Computed values

LiNaTe (space group P-62m) was studied in HSE, where its computed smallest direct gap equals 3.145 eV.

CdCl6CsTl (space group P312) (biaxial ε∥ = +0.75%, (0001) plane) was studied in HSE, where its computed smallest direct gap equals 3.459 eV.

In the lab, BP (F-43m) shows a smallest direct gap of 4.25 eV (film, photo- and electroreflectance). wurtzite BP (under uniaxial strain of -1.6% in the [0001] direction) was studied in CAM-B3LYP, where its computed smallest direct gap equals 6.526 eV.

Within HSE, CsNa2LaCl6 (space group R3) (on the lattice of CsNa2YCl6) is found to have a computed smallest direct gap of 6.596 eV.

Within DD-PBE0, S2Si (space group P4_2/nmc) (lattice parameters set to GeS2 values) is found to have a computed smallest direct gap of 3.193 eV.

CsTl2I3 (space group P-3m1) (on the lattice of CsK2I3) was studied in GGA-PBEsol, where its computed smallest direct gap equals 2.532 eV.

Pb3S3TeZn (space group R3m) was studied in HISS, where its computed smallest direct gap equals 2.224 eV and its hole effective mass (harmonic mean over directions) equals 0.464 mₑ.

Within CAM-B3LYP, GeSe6Sn2 (space group R-3) is found to have a computed smallest direct gap of 3.617 eV.

Within LDA, TlAlPAs (space group Cc) is found to have a computed smallest direct gap of 0.440 eV.

In experiments on unstrained O3W (P21/c), the smallest direct gap is 3.5 eV (direct optical gap, photoelectrochemical). Within AM05, tetragonal O3W (space group P4/nmm) (strained +3% in shear between [001] and [110]) is found to have a computed smallest direct gap of 0.555 eV.

InAl2B2As5 (space group R3m) was studied in PBE0-1/3, where its computed smallest direct gap equals 1.438 eV.

CaGe2Se4Sr (space group P2/m) (biaxial ε∥ = -1.2%, (001) plane) was studied in HSE, where its computed smallest direct gap equals 2.021 eV.

Within HSE, BaSiSr (space group P4_2/mmc) is found to have a computed smallest direct gap of 0.252 eV.

Within HSE, BGa3P4 (space group Pmm2) is found to have a computed smallest direct gap of 1.617 eV.

Experiment gives unstrained OZn (wurtzite, P63mc) a band gap of 3.4 eV (300 K). rocksalt OZn (space group Fm-3m) (under uniaxial strain of -1% in the [001] direction) was studied in r2SCAN50, where its computed smallest direct gap equals 7.871 eV, its strain energy equals 0.574 meV atom⁻¹ and its uniaxial stress (tension positive) equals -1.986 GPa.

Within HSE06+D3(BJ), Hf2Se6Ti (space group R-3) is found to have a computed smallest direct gap of 1.270 eV, a G_VRH of 33.68 GPa, an isotropic Young's modulus in the Voigt–Reuss–Hill (VRH) scheme of 80.75 GPa, a stiffness matrix element C11 of 135.6 GPa, a stiffness matrix element C12 of 26.63 GPa and a stiffness matrix element C13 of 12.36 GPa.